First-principles data

Within PET-OMAD-S (machine-learned potential), Mn5Si3-type Y$_5$Si$_3$ is found to have an atomic volume of 23.9 Å³/atom.
ZrTaCu$_2$ (space group P4mm, No. 99) (under 6 GPa pressure) was studied in EAM (force field), where its atomic volume equals 14.7 Å³/atom.
Fe4CoPt2Ni (space group R3m) was studied in MACE-MPA-0 (machine-learned potential), where its atomic volume equals 13.1 Å³/atom.
thortveitite-type In$_2$Si$_2$O$_7$ was studied in AM05, where its atomic volume equals 12.2 Å³/atom. When In2Si2O7 (C2/m) is measured, the volume is 11.89 Å³/atom (300 K, diffraction).
Within PET-MAD-S 1.6 (machine-learned potential), Al$_4$NP$_2$As (space group R3m, No. 160) is found to have an atomic volume of 18.4 Å³/atom.
Within AM05, hcp Pt is found to have an atomic volume of 15.0 Å³/atom. Experiment gives Pt (Fm-3m) a volume of 15.09 Å³/atom (diffraction).
Within DFT-PBEsol, Co$_5$Pd$_3$ (space group C2/m, No. 12) (-3% strain applied along the [010] axis) is found to have an atomic volume of 12.0 Å³/atom.
MnPd (space group Pm-3m, No. 221) was studied in DFT-PBEsol (remark: not the ground state), where its atomic volume equals 14.5 Å³/atom. Experimentally, it has a volume of 15.63 Å³/atom (diffraction).
Within DFT (LDA), AsB$_3$O$_6$ (space group C2, No. 5) is found to have an atomic volume of 10.3 Å³/atom.
BiSb$_5$S$_6$ (space group P3m1, No. 156) was studied in PBE+D3(BJ), where its atomic volume equals 24.9 Å³/atom.
PtCu (space group P6$_3$/mmc, No. 194) was studied in DFT-PBEsol, where its atomic volume equals 13.4 Å³/atom.
ScAgI4 (space group P2/m) was studied in r²SCAN+rVV10, where its atomic volume equals 35.1 Å³/atom.
LiFeSi2 (space group Cmcm) was studied in DFT (LDA), where its atomic volume equals 12.6 Å³/atom.
LiHF$_2$ (space group P4/mmm, No. 123) was studied in PET-MAD-S 1.6 (machine-learned potential), where its atomic volume equals 11.1 Å³/atom.
ordered Si$_{0.25}$Ge$_{0.75}$ (space group P3m1, No. 156) was studied in DFT-PBEsol, where its atomic volume equals 22.0 Å³/atom.
GaSe (space group I4/mcm, No. 140) was studied in DFT-r2SCAN, where its atomic volume equals 23.8 Å³/atom. In the lab, GaSe (P63/mmc) shows a volume of 24.13 Å³/atom (diffraction).
Within DFT-PBE, ordered In$_{0.5}$Ga$_{0.5}$N (space group P-4m2, No. 115) (biaxially strained by -3% in the (001) plane) is found to have an atomic volume of 13.4 Å³/atom.
Sc$_2$GeSiO$_7$ (space group Cm, No. 8) (biaxially strained by +2.4% in the (010) plane) was studied in PET-OMAD-S (machine-learned potential), where its atomic volume equals 12.2 Å³/atom.
ordered CdS$_{0.75}$Te$_{0.25}$ (space group Cm, No. 8) (under 4 GPa pressure) was studied in PET-OMat-S+D3(BJ) (machine-learned potential), where its atomic volume equals 25.3 Å³/atom.
In$_5$ScN$_6$ (space group P31m, No. 157) was studied in GFN1-xTB (tight binding), where its atomic volume equals 14.6 Å³/atom.
SrPb$_3$ (space group Pm-3m, No. 221) (biaxially strained by +1% in the (111) plane) was studied in DFT-r2SCAN, where its atomic volume equals 31.9 Å³/atom. When unstrained SrPb3 (P4/mmm) is measured, the volume is 30.84 Å³/atom (diffraction).
Within EAM (force field), Fe2CoNi (space group Pmmm) is found to have an atomic volume of 11.4 Å³/atom.
Within DFT-PBE, Sc$_5$Pb$_3$ (space group P6$_3$/mcm, No. 193) is found to have an atomic volume of 24.6 Å³/atom. In the lab, it shows a volume of 23.90 Å³/atom (diffraction).
Within DFT-r2SCAN, rocksalt ScN (space group Fm-3m, No. 225) is found to have an atomic volume of 11.4 Å³/atom. In experiments on it, the volume is 11.39 Å³/atom (diffraction).
In3NP2 (space group Pm) (-0.8% biaxial strain in the (001) plane) was studied in DFT-r2SCAN, where its atomic volume equals 21.6 Å³/atom.
Within PET-MAD-S 1.6 (machine-learned potential), Sr$_2$HfTiO$_6$ (space group P4/mmm, No. 123) (under 8 GPa pressure) is found to have an atomic volume of 12.4 Å³/atom.
Within DFT-PBE, RbLiNb$_2$O$_6$ (space group R3, No. 146) is found to have an atomic volume of 16.6 Å³/atom.
Within PET-MAD-S 1.6 (machine-learned potential), ordered ScCl$_{1.5}$Br$_{1.5}$ (space group Pm, No. 6) is found to have an atomic volume of 30.8 Å³/atom.
hexagonal CdTe was studied in PBEsol+D3(BJ), where its atomic volume equals 32.6 Å³/atom. When CdTe (F-43m) is measured, the volume is 34.01 Å³/atom (diffraction).
Ho7Cr4Sn13 (space group Pm) was studied in DFT-PBE, where its atomic volume equals 24.7 Å³/atom.
Within rigid-ion Morse (force field), GeSi3O8 (space group P312) (P312 order with 50% unlike pairs) is found to have an atomic volume of 17.6 Å³/atom.
InGa3N4 (space group Pm) (-2% uniaxial strain along [010]) was studied in GFN1-xTB (tight binding), where its atomic volume equals 13.8 Å³/atom.